| Compound | Space group | System | Theory | Average volume per atom [Å³ per atom] | observed |
|---|---|---|---|---|---|
| Cu2Ge | #225 | - | r2SCAN+D3(BJ) | 14.6 | - |
| scheelite-type YVO4 | I41/a | -1% uniaxial strain along [001] | PBEsol | 11.6 | unstrained YVO4 (I41/amd): volume 13.28 Å³/atom (diffraction) |
| Al2BPAs2 | #156 | under biaxial strain of -0.5% in the (0001) plane | PBEsol | 18.8 | - |
| Ag8In | #139 | - | PBEsol | 17.1 | - |
| CsBr (caesium bromide) | #194 | - | r2SCAN | 48.8 | - |
| Rb3AuBr2 | #71 | - | PET-OMAD-S (machine-learned potential) | 40.4 | - |
| TiLi | #129 | - | r2SCAN+D3(BJ)-ATM | 17.8 | - |
| Al4P3As | #38 | - | r2SCAN | 21.1 | - |
| ZrMoC2 | #160 | - | r2SCAN+SOC | 11.7 | - |
| Mo3Ag | #10 | - | WC | 15.8 | - |
| Sc6Sn2N | #225 | - | PBEsol | 19.5 | - |
| TaNbCo3Cu | #160 | - | SevenNet-l3i5 (machine-learned potential) | 13.1 | - |
| NaLuS2 (sodium lutetium sulfide) | #166 | - | r2SCAN | 21.6 | volume 21.49 Å³/atom (293 K, diffraction) |
| TiIrBi | #216 | - | r2SCAN | 20.6 | - |
| Ca2AlTaO6 | #225 | - | GAM | 11.6 | - |
| AlTi5 | #187 | under 10 GPa pressure | OFR2 | 15.6 | - |
| NiPt3Cu8 | #164 | - | PET-OMat-S (machine-learned potential) | 12.8 | - |
| Ca3MgO4 | #47 | - | PBEsol | 12.6 | - |
| NbGe | #198 | - | HSE06 | 16.7 | - |
| Lu2S2Se | #71 | - | rev-vdW-DF2 | 25.1 | - |
| AsSeCl | P3m1 | at 3 GPa | LDA | 21.1 | - |
| WVSi2 | #187 | - | PBEsol | 13.8 | - |
| Lu2Te3 (lutetium sesquitelluride) | #11 | - | vdW-DF2 | 36.8 | - |
| TiPtHg | P4/nmm | - | HSE12s | 17.8 | - |
| Nb7Au | #123 | - | r2SCAN | 17.9 | - |
| Cs2TiF4Cl2 | #12 | under 1 GPa pressure | PET-OMat-S (machine-learned potential) | 23.5 | - |
| TlCu3S2 | #12 | - | PET-OMat-S (machine-learned potential) | 18.3 | - |
| NbMo2Si6 | #21 | under biaxial strain of +2% in the (001) plane | PBEsol | 14.0 | - |
| MoTaNbAl9 | #42 | - | r2SCAN+SOC | 15.4 | - |
| GaAlP2 | #160 | - | LAK | 21.3 | - |
| Hf2SnAs3 | P-4m2 | - | PBEsol | 19.6 | - |
| YScAgIn | #216 | - | PBEsol | 22.6 | - |